First-principles data

HSE06 hybrid DFT run on TlTa2 [#139] finished: volume = 19.5 Å3/atom
GGA-PBEsol run on L12 TaRh3 [Pm-3m], -1.2% uniaxial strain along [001] finished: mean density of states in a window of roughly ±0.2 eV centred on E_F = 0.516 states/eV per atom, mean carrier speed at the Fermi energy = 5.403 10⁵ m/s, E_strain = 2.230 meV/atom, σ (uniaxial, tension positive) = -4.155 GPa
r2SCAN meta-GGA run on ZnPb5Se6 [C2/m] finished: effective mass of electrons = 0.24 mₑ
HSE06 hybrid DFT run on AuRu2Y3 [#123], uniaxial strain ε = +1.5% along [100] finished: mean density of states in a window of roughly ±0.2 eV centred on E_F = 0.441 states/eV per atom
TASK run on rhombohedral aluminum carbide, uniaxial strain ε = +1% along [11-20] finished: calculated E_g = 1.89 eV [experiment: unstrained Al4C3 (R-3m): band gap = 2.3 eV (single crystal, optical absorption)]
DFT-LDA run on CaLaAgTe3 [P21/m] finished: volume = 29.5 Å3/atom
GGA-PBEsol run on GaB3As2BiSb [#8] finished: mean density of states in a window of roughly ±0.2 eV centred on E_F = 0.114 states/eV per atom
TM run on C2Si3 [#8] finished: mean density of states in a window of roughly ±0.4 eV centred on E_F = 0.215 states/eV per atom
GGA-PBEsol run on Ta2Si (ditantalum silicide) [#129] finished: mean density of states in a window of roughly ±0.2 eV centred on E_F = 0.488 states/eV per atom, unscreened plasma energy averaged over polarisation directions = 4.804 eV, ω_p (basal plane) = 5.184 eV, bulk resistivity × MFP, directional mean = 12.13 10⁻¹⁶ Ω m², ρλ perpendicular to the c-axis = 10.99 10⁻¹⁶ Ω m²
PET-OMat-S (machine-learned potential) run on VTaTi2C4 [#10] finished: volume = 10.2 Å3/atom
GGA-PBEsol run on CuNiY2 [#38] finished: electron-phonon resistivity at 300 K = 22.6 μΩ·cm
GGA-PBEsol run on MgCdSTe [P3m1] (remark: without LO-TO splitting) finished: highest-frequency Γ mode without LO–TO splitting = 343 1/cm
PET-MAD-S 1.6 (machine-learned potential) run on GaInAs2 [#31] finished: volume = 25.6 Å3/atom
GGA-PBEsol run on Pb2ZnMgAs4 [#82], uniaxial strain ε = -1.2% along [100] (remark: without LO-TO splitting) finished: highest-frequency Γ mode without LO–TO splitting = 301 1/cm
GGA-PBEsol run on MgB2C2 [#58], under 10 GPa finished: volume = 8.5 Å3/atom
r2SCAN meta-GGA run on KAlSiO4 [I-4], +3.6% biaxial strain in the (110) plane, other dimensions held (remark: without LO-TO splitting) finished: highest-frequency Γ mode without LO–TO splitting = 1023 1/cm
r2SCAN meta-GGA run on GaInIr2 [#123] (remark: doubtful) finished: mean carrier speed at the Fermi energy = 8.374 10⁵ m/s
r²SCAN+D3(BJ) run on InAsS3 [#36] finished: lattice parameter a = 3.688 Å, b lattice parameter = 18.68 Å, unit-cell parameter c = 6.309 Å, density = 4.370 g/cc, mean nearest-neighbour (NN) spacing = 2.452 Å
vdW-DF3-opt2 run on Zn3MgTe4 [#160] finished: volume = 29.6 Å3/atom
GGA-PBEsol run on Al6PSb5 [#25] (remark: doubtful) finished: ε_∞ (isotropic average) = 11.55, κ_l,avg (300 K) = 20.06 W m⁻¹ K⁻¹, lattice thermal conductivity (κ_xx + κ_yy + κ_zz)/3 at 300 K with one isotope per element = 20.32 W m⁻¹ K⁻¹, long-wavelength index of refraction (isotropic average) = 3.398
r2SCAN meta-GGA run on GaMnInF6 [#149], under biaxial strain of +1.5% in the (0001) plane finished: total magnetic moment per atom = 0.56 μ_B/atom
GGA-PBEsol run on Al2Ca6O [#12] finished: mean density of states in a window of roughly ±0.2 eV centred on E_F = 0.844 states/eV per atom
DFT-LDA run on RhPt [#166] finished: volume = 14.0 Å3/atom
GGA-PBEsol run on SnSi4C3Ge2 [#8] finished: lowest optical phonon frequency at Γ (imaginary shown as negative) = 86.41 1/cm